Simulation summary

hexagonal CoPd [No. 187]; PET-OMat-S (machine-learned potential); volume 13 Å³/atom
trigonal Ni₂SnBi [No. 164], periodic 2/2 multilayer; DFT-PBEsol; elastic Debye temperature 277.0 K
trigonal BaSrCd₄As₄ [No. 164], periodic 1/1 multilayer; DFT-PBEsol (remark: doubtful: it includes the strain energy of another functional's geometry); energy of formation -0.6 eV/atom
InGaSeTe, two-dimensional crystal, double layer, interlayer rotation 180°, Te at the In top site; HSEsol (remark: doubtful); electron affinity 4.4 eV
orthorhombic ZnTiCSe [No. 25]; DFT (LDA); calculated band gap 0.0 eV
monoclinic NiPdGeSi [No. 6], periodic 1/1 multilayer; PET-OMat-S (machine-learned potential); energy of formation -0.4 eV/atom
Tl₂O, two-dimensional crystal, parallel-stacked bilayer, Tl on top of O; PBE+D3(BJ); binding energy of the two layers 0.378 J/m²
monoclinic Cd₃ZnTeSSe₂ [No. 6], periodic 1/1 multilayer; DFT-PBE (remark: doubtful: the cells may differ in a second way, such as a distortion that only some of them made, so their differences needn't come from the stated change); mean electron mass 0.09 m_e
Bi₂Te₃, two-dimensional crystal, untwisted bilayer, Te over a subsurface Te site of the other layer; SevenNet-0+D3(BJ) (machine-learned potential); binding energy of the two layers 0.409 J/m²
trigonal EuCd₂SbAs [No. 156], periodic 1/1 multilayer; DFT-PBE; energy of formation -0.6 eV/atom
trigonal HfZrCN [No. 156], periodic 2/2 multilayer; DFT-PBEsol; energy of formation -1.3 eV/atom
Hf5Ti5Nb2 [Pm], 1 + 1 superlattice; PET-OMAD-S (machine-learned potential) (remark: doubtful: it relaxed to a cell whose proportions differ from the given one's by over 8%); energy of formation 0.1 eV/atom
trigonal HfTiCN [No. 156]; PET-OMat-S (machine-learned potential); elastic constant C44 92.54 GPa; highest zone-centre vibration of the computed cell 708.2 cm⁻¹; Poisson's ratio (Hill average) 0.273; longitudinal speed of sound in a polycrystal 6.596 km/s; transverse speed of sound in a polycrystal 3.687 km/s; elastic Debye temperature 547.9 K; vs experiment: HfTiCN (alloy, Fm-3m): Poisson's ratio = 0.21 (sound velocity)
trigonal CoNi₂Cu [No. 156]; rSCAN; net moment 0.8 μB/atom
orthorhombic AgCu₃Ni₂AlSn [No. 25], periodic 2/2 multilayer; r2SCAN+rVV10; density of states within about 0.4 eV of the Fermi level 0.433 states/eV per atom
hexagonal CoMn [No. 187]; DFT-PBEsol; volume 10 Å³/atom
trigonal MoVS₂TeSe [No. 156], periodic 1/1 multilayer; PBE+D3(BJ); volume 19 Å³/atom
C, sheet, two layers, parallel, C over C; rev-vdW-DF2 (remark: doubtful); work function 4.4 eV
orthorhombic InGa₂N₃ [No. 44]; DFT-PBEsol; hole mass (harmonic mean over directions) 0.184 m_e
Ti₂Te₂P, two-dimensional crystal, parallel-stacked bilayer, Te on top of P; r2SCAN+D3(BJ); calculated band gap 0.0 eV
monoclinic PdNiTe₂Se₂ [No. 3], periodic 2/2 multilayer; DFT (LDA) (remark: doubtful: it includes the strain energy of another functional's geometry); energy of formation -0.3 eV/atom
hexagonal In [No. 194]; DFT-PBEsol; calculated band gap 0.0 eV; vs experiment: In (I4/mmm): band gap = 0 eV (a metal, no gap)
triclinic Hf₃ZrSiCN₂ [No. 1], periodic 2/2 multilayer; DFT-PBEsol; density of states within about 0.4 eV of the Fermi level 0.311 states/eV per atom
trigonal AlInGa₂Sb₄ [No. 156], periodic 1/1 multilayer; MACE-MPA-0 (machine-learned potential); energy of formation -0.1 eV/atom